First-principles data

Task: estimate the LAK result for AgNbO3 (Pm-3m).
Answer: mean atomic volume 12.8 Å^3/atom
As measured, AgNbO3 (Pbcm) has a volume of 12.15 Å³/atom (292 K, diffraction).

Task: estimate the PET-MAD-S 1.6 (machine-learned potential) result for orthorhombic ordered SnS0.5Se0.5 (No. 31) (remark: doubtful: it relaxed to a cell whose proportions differ from the given one's by over 8%).
Answer: mean atomic volume 26.8 Å^3/atom

Q: What does LDA give for monoclinic Ni2PtTiSi4 (No. 6)?
A: The distance from platinum to the closest atom in its first coordination shell is 2.453 angstrom and the first-shell Pt bond distance (max.) is 3.056 angstrom.

Task: estimate the LDA result for pyrite-type magnesium fluoride.
Answer: calculated lowest direct bandgap 6.338 eV
Measurements on MgF2 (P42/mnm) find a band gap of 12.4 eV (reflectance).

Q: What does LAK give for orthorhombic ordered Pd2Ge0.5Si0.5 (No. 31)?
A: The calculated energy gap is 0.00 eV.

Q: What does revPBE give for body-centered tetragonal zinc oxide (biaxial ε∥ = +1%, (001) plane)?
A: The calculated lowest direct bandgap is 0.811 eV.
When unstrained ZnO (P63mc) is measured, the band gap is 3.4 eV (298 K).

Q: What does LDA+U give for rhombohedral TiBi2PbO6 (No. 146) (+2% biaxial strain parallel to (0001), zero out-of-plane strain) (remark: doubtful)?
A: The electron band mass is 0.80 m_e.

Task: estimate the PBEsol result for monoclinic GST (No. 8) (-2.4% [010] uniaxial strain).
Answer: mean atomic volume 29.2 Å^3/atom

Task: estimate the r²SCAN result for monoclinic Sn2ZrPb3O9 (No. 8) (cell parameters taken from Pb3ZrTi2O9).
Answer: calculated lowest direct bandgap 3.370 eV

Q: What does LDA give for orthorhombic MoW2TaS8 (No. 25) (-3% [100] uniaxial strain)?
A: The density of states within about 0.4 eV of the Fermi energy is 0.276 states/eV per atom, the strain-induced change in total energy is 12.11 meV atom⁻¹ and the σ_uniaxial (tensile > 0) is -7.922 GPa.

Q: What does PBEsol give for rhombohedral cesium lead chloride (No. 160) (biaxial ε∥ = -0.5%, (0001) plane)?
A: The out-of-plane strain ε⊥ for the (0001) orientation is 0.789 %.

Task: estimate the WC result for orthorhombic Cu2NiCo2 (No. 71) (remark: doubtful: it includes the strain energy of another functional's geometry).
Answer: heat of formation 0.10 eV per atom

Task: estimate the PW91 result for monoclinic CdLi3Na3Br8 (No. 12) (remark: doubtful).
Answer: hole effective mass (harmonic mean over directions) 1.545 m_e

Task: estimate the PET-OMat-S (machine-learned potential) result for trigonal MoCrN2 (No. 156) (biaxial ε∥ = -0.5%, (0001) plane).
Answer: mean atomic volume 9.1 Å^3/atom

Task: estimate the PBE result for Pb2SnTiO6 (Pmm2) (-0.8% biaxial strain in the (001) plane).
Answer: first-shell Ti bond distance (max.) 1.739 angstrom and out-of-plane strain ε⊥ for the (001) orientation 1.494 %

Task: estimate the PBE result for CaCd2ZnO4 (Pm) (+3.6% shear strain between [010] and [001]).
Answer: strain-induced change in total energy 1.322 meV atom⁻¹ and shear component of the stress tensor 0.733 GPa

Task: estimate the PBE0@PBE result for rhombohedral ZnCd5S6 (No. 146) (biaxial ε∥ = -3%, (0001) plane).
Answer: calculated energy gap 2.89 eV

Task: estimate the PBEsol result for monoclinic LuYSi2O7 (No. 5).
Answer: Voigt–Reuss–Hill shear modulus 62.46 GPa, Hill Young's modulus EH 164.3 GPa, VRH Poisson's ratio 0.316, longitudinal wave speed cL in a polycrystal 6.721 km s⁻¹ and shear sound speed (polycrystalline) 3.489 km s⁻¹

Task: estimate the rev-vdW-DF2 result for trigonal palladium thiophosphate (No. 164) (+1.5% [1-100] uniaxial strain).
Answer: electron band mass 1.01 m_e

Task: estimate the PBEsol result for tetragonal Nb2TaVN4 (No. 123).
Answer: mean atomic volume 10.1 Å^3/atom

Task: estimate the PBE result for wurtzite indium arsenide (remark: without LO-TO splitting).
Answer: highest optical phonon frequency at Γ 200 cm-1
In the lab, InAs (P63mc) shows a highest zone-centre phonon of 217.2 cm⁻¹ (nanostructure, 78 K, Raman scattering).

Task: estimate the MACE-MPA-0 (machine-learned potential) result for rhombohedral GaIn4P2As3 (No. 160) (biaxial ε∥ = +1%, (11-20) plane).
Answer: mean atomic volume 27.7 Å^3/atom

Task: estimate the PBE result for rhombohedral NiIr3Si4 (No. 146) (cell parameters taken from Co3NiSi4).
Answer: density of states within about 0.2 eV of the Fermi energy 0.251 states/eV per atom

Task: estimate the PBE+D3(BJ) result for monoclinic PtZrS4 (No. 12).
Answer: lattice parameter a 12.57 angstrom, unit cell dimension b 3.589 angstrom, c lattice constant 5.853 angstrom, theoretical density 5.714 g cm⁻³, mean distance to the closest neighbouring atom 2.448 angstrom and β angle of the conventional unit cell 114.2 °